HfRhScZn (space group P4mm, #99) by DFT-PBEsol => theoretical band gap 0.00 eV
BrCl2LiMg (space group P2_1/m, #11), (010) facet, 9.4 Å film by DFT-PBEsol => theoretical band gap 4.58 eV
Ag2Mn2Se6Ti (space group P-31m, #162) by MS1 => theoretical band gap 0.00 eV
BiInTe2 (space group R3m, #160), (11-20) facet, 13.1 Å film by DFT-PBEsol => theoretical band gap 0.48 eV
AuF6Fe (space group P-1, #2) by DFT-HSE06 => theoretical band gap 2.29 eV
Co2NiB (space group I-4) by DFT-HSE06 => theoretical band gap 0.00 eV
L12 PtAu3 (space group Pm-3m) by DFT-PBEsol => theoretical band gap 0.00 eV
PdSrTe (space group P-6m2, #187), (11-20) facet, 4.6 Å film by sX-LDA => theoretical band gap 1.59 eV
Tl2Cu2HfS4 (space group C2/m) by DFT (LDA) => theoretical band gap 0.33 eV
Cd3Mg2S4Te (space group R3m, #160) by DFT (LDA) => theoretical band gap 0.22 eV
CrFe2Pd2Pt (space group C2/m, #12) by DFT-PBEsol => theoretical band gap 0.00 eV
ZrTaN3 (space group Pnma), (100) surface, 5.7 Å film by DFT-HSE06 => theoretical band gap 2.24 eV
C2OTi3 (space group C2/m, #12), (010) facet, 13.6 Å film by DFT-HSE06 => theoretical band gap 0.00 eV
PdRu5Zr6 (space group Immm, #71), (001) facet, 6.9 Å film by DFT-HSE06 => theoretical band gap 0.00 eV
trilithium vanadate (space group P2/c, #13) by DFT-HSE06 => theoretical band gap 3.75 eV [experimental value: Li3VO4 (Pmn21): optical gap = 3.87 eV (single crystal, UV-visible transmission edge)]
AuSbSe3Sr (space group P2_1/m, #11), (010) facet, 8.0 Å film by HISS => theoretical band gap 1.60 eV